compound & space group & system & functional & calculated bandgap [eV] & measured \\
\hline
MgZn3S2Te2 & C2 & +1.6% uniaxial strain along [100] & HISS & 3.1 & - \\
CsRbTeSe & P3m1, no. 156 & - & N12-SX & 1.6 & - \\
Zr$_8$SiGe$_3$ & P422, no. 89 & - & r2SCAN & 0.0 & - \\
B2 AuZn & - & - & PBEsol & 0.0 & band gap = 0 eV (CsCl type, a metal, no gap) \\
HfSiO$_4$ & I4$_1$/amd, no. 141 & - & B3PW91 & 7.5 & HfSiO4 (amorphous): band gap = 6.0 eV \\
2H-ZnS & - & strained +3% in shear between [0001] and [11$\bar{2}$0] & DD-PBE0 & 3.4 & unstrained ZnS (2H, P63mc): band gap = 3.91 eV (2 K, gap at Gamma) \\
AgSnF6 & P-1 & -1.5% biaxial strain in the (001) plane & PBEsol+D3(BJ) & 0.0 & - \\
Sc3GaN4 & Pmmn & - & HSE06 & 1.5 & - \\
V$_2$Cu & P2$_1$/m, no. 11 & - & HSE06 & 0.0 & - \\
KBa$_2$BiO$_5$ & Immm, no. 71 & -3% biaxial (010) strain at constant perpendicular cell length & HSE06 & 3.4 & - \\
Ga$_2$Te$_5$ & I4/m, no. 87 & - & DD-PBE0 & 1.4 & Ga2Te5 (I4/m): smallest direct gap = 1.36 eV (film, optical absorption corrected for scattering) \\
LaSc$_5$O$_9$ & Cm, no. 8 & -1.6% [010] uniaxial strain & PBEsol & 3.1 & - \\
BaCu$_4$P$_2$ & R$\bar{3}$m, no. 166 & - & r²SCAN+SOC & 0.0 & - \\
GaAl$_2$As$_3$ & P3m1, no. 156 & - & SCAN0 & 2.7 & - \\
MgHg2Se3 & Cm & - & DSH & 1.3 & - \\
KTlSSe & I2$_1$2$_1$2$_1$, no. 24 & - & HSE06 & 1.6 & - \\